DFT results

With HSE06@PBE, we obtain for a sheet of α-GeSe (space group Pnma) (1 layer) a calculated band gap of 1.62 eV. When GeSe (Pnma) is measured, the band gap is 1.26 eV (nanostructure, 4 layers, diffuse reflectance).
With LDA, we obtain for trigonal ordered ZnS₀.₇₅Se₀.₂₅ (112̄0) (space group P3m1) (film 5.7 angstroms in thickness) an electron affinity of 3.69 eV.
Calculations on Cl substituting for O (ClO) (site 3 of 6) in rhombohedral Zn₃InAlO₆ (space group R3m) (dopant: Cl, 4.17%) with PBEsol yield a lattice constant a of 3.262 Å, a lattice constant c of 42.38 Å, a mean distance from the doped site to its 4 nearest neighbours of 2.345 Å and a change in volume per atom of 3.005 %.
With HSE06@PBE, we obtain for triclinic Te₇Se₂ (space group P1) a calculated band gap of 0.72 eV.
With PBE, we obtain for S substituting for Cl (SCl) in monoclinic Na₂HCl (space group C2/m) (biaxial ε∥ = +0.5% in (101̄0) ({211} in cubic indices), 1/9 substitution) a substitution energy of 3.28 eV.
With PBE, we obtain for orthorhombic ZrPtSi (0 0 1) (space group Pnma) (film 7.6 angstroms in thickness) a mean distance to the nearest neighbour of 2.574 Å, a distance between the film's outermost nuclei of 6.189 Å and a shortest distance between two atoms of 2.451 Å.
With PBE, we obtain for monoclinic ordered PtGe₀.₅Si₀.₅ (0 1 0) (space group P2₁/m) (film 3.7 angstroms in thickness) a work function of 4.84 eV.
With WC, we obtain for orthorhombic lithium gallate (space group Pna2₁) (remark: doubtful: it includes the strain energy of another functional's geometry) a formation energy of -1.98 eV per atom.
With HSE06, we obtain for rhombohedral SnGe₄STe₄ (112̄0) (space group R3m) (film 4.2 angstroms in thickness) an ionization potential of 4.86 eV.
With SCAN, we obtain for a neutral vacancy on the La sublattice (VLa) in scheelite lanthanum niobate (vs. pure elements, 24 atoms/cell) (remark: doubtful: it includes the strain energy of another functional's geometry) a formation energy of 16.11 eV.
With PET-OMAD-S+D3(BJ) (machine-learned potential), we obtain for S substituting for As (SAs) in chalcopyrite magnesium silicon arsenide (sublattice concentration 1/16) a substitution energy of -0.99 eV.
With SevenNet-l3i5+D3(BJ) (machine-learned potential), we obtain for Fe substituting for Ga (FeGa) (site 6 of 8) in trigonal ordered GaSe₀.₇₅S₀.₂₅ (space group P3m1) (sublattice concentration 1/24) a substitution energy of 1.09 eV.
Calculations on monoclinic Ta₃NbN₄O₄ (space group Cm) with PBEsol yield a mean distance from Ta to its 6 nearest neighbours of 2.056 Å and a mean distance from Nb to its 6 nearest neighbours of 2.041 Å.
With HSE06@PBE, we obtain for wurtzite cadmium telluride (112̄0) (film 9.2 angstroms in thickness) a calculated band gap of 2.35 eV. Experimentally, CdTe (P63mc) has a band gap of 1.47 eV (film, UV-Vis absorption).
With LDA, we obtain for W substituting for Nb (WNb) in monoclinic YNbSe₄ (space group P2/m) (sublattice concentration 1/4) (remark: doubtful: it includes the strain energy of another functional's geometry) a substitution energy of 1.85 eV.
Calculations on W substituting for Cr (WCr) (site 2 of 2) in orthorhombic MoCr₃B₄ (space group Amm2) (dopant: W, 16.7%) with PBE yield a density of states within about 0.4 eV of the Fermi level of 0.605 states/eV per atom.
With HSE06@PBE, we obtain for Se substituting for Te (SeTe) (site 1 of 3) in a sheet of BiSb₃S₃Te₃ (sublattice concentration 1/6) a calculated widest gap near the Fermi level of 1.258 eV and a calculated gap between filled and empty levels of 1.258 eV.
With r2SCAN, we obtain for cubic ZrOs (1 1 0) (space group Pm3̄m) (film 7.0 angstroms in thickness) a surface energy of 2.64 J/m².
With PBEsol, we obtain for In substituting for Pb (InPb) in orthorhombic lead(IV) sulfide (space group Ibam) (12.5% In doping, +1% biaxial strain in the (100) plane) a lattice constant a of 5.954 Å, a lattice constant b of 6.131 Å, a lattice constant c of 7.536 Å, a mean distance from the doped site to its 8 nearest neighbours of 3.019 Å and a change in volume per atom of -0.695 %.
With PBE, we obtain for trigonal Ti₄Al₂CN (112̄0) (space group P3̄m1) (film 6.1 angstroms in thickness) a mean distance to the nearest neighbour of 2.198 Å, a distance between the film's outermost nuclei of 4.492 Å and a shortest distance between two atoms of 1.937 Å.
With HSE06@PBE, we obtain for an ultrathin sheet of tetragonal LaBiO₂I₂ (space group P4mm) (1 monolayer) a calculated smallest direct gap of 2.951 eV.
Calculations on a sheet of Hg2GeO4 (space group Fddd) (2 layers) with PET-OMat-S+D3(BJ) (machine-learned potential) yield a cleavage energy of 0.73 J/m².
With PBEsol, we obtain for tetragonal PtCu₂ (1 0 0) (space group I4/mmm) (film 5.5 angstroms in thickness) a density of states within about 0.2 eV of the Fermi level of 0.718 states/eV per atom.
Calculations on O substituting for N (3-fold site) in GaB2N3 (space group Imm2) (1 in 15) with r2SCAN (remark: doubtful: the result may have an error that comes from the set-up or the analysis) yield a mean distance from the doped site to its 3 nearest neighbours of 1.683 Å.